Computed values

AlCTa$_2$ MAX phase, biaxially strained by -1.2% in the (10$\bar{1}$0) plane | r2SCAN (remark: without LO-TO splitting) | ω$_{max}$(Γ): 686 cm^-1
InMg$_2$Rh$_3$ in Cmmm | BEEF-vdW | E$_{form}$: -0.52 eV atom⁻¹
orthorhombic-II HfO$_2$, biaxially strained by +2.4% in the (001) plane | MS-B86bl | volume per atom: 10.2 Å³ per atom [expt.: unstrained HfO2 (P21/c): volume 11.53 Å³/atom (diffraction)]
HgZnTe2 in R3m | PBEsol | lowest ω$_{opt}$(Γ) (< 0 if imaginary): 18.95 cm^-1
AlAs$_2$Ga$_2$N in Cm | SOGGA11 | volume per atom: 18.2 Å³ per atom
Be$_2$Ge$_2$P$_3$Sb in C2 | PBEsol (remark: doubtful: the gap is so narrow that the bands may be inverted) | electron effective mass: 0.31 m_0
chalcopyrite BCuSe$_2$ in I$\bar{4}$2d, uniaxial strain ε = -1.5% along [110] | PBEsol | static dielectric constant ε$_0$: 10.8
Ga$_3$Hf$_2$O$_3$Zr$_4$ in P1 | r2SCAN | density of states within about 0.4 eV of the Fermi energy: 0.635 states/eV per atom | maximum phonon frequency at Γ (simulation cell): 449.8 cm^-1 | mixing energy relative to Hf$_2$GaO and Zr$_2$GaO in the R3m structure: -1.074 meV per atom
NScZr in P$\bar{6}$m2 | HSEsol | calculated band-gap energy: 0.00 eV
IrLaNSi in P4/nmm | r2SCAN | lattice parameter along the a axis: 4.019 angstrom | c-axis lattice parameter: 8.213 angstrom | crystallographic density D$_x$: 9.345 g/cc | mean nearest-neighbor separation: 2.073 angstrom
AsAu$_2$Cs$_3$NaP in Pm | r2SCAN+D3(BJ) | electron effective mass: 0.44 m_0
AlCo$_2$Sc in Fm$\bar{3}$m | PBEsol+DMFT | largest local d moment surviving at long times in the paramagnet: 0.077 μB | maximum equal-time d-shell moment: 1.376 μB | quasiparticle mass enhancement: 1.272